Benchmark for NaAu(CN3S2)2·3H2O (P-1)

Volume
- calculated, r2SCAN+rVV10: 13.08 Å³/atom
- expt.: 13.53 Å³/atom (90 K, diffraction)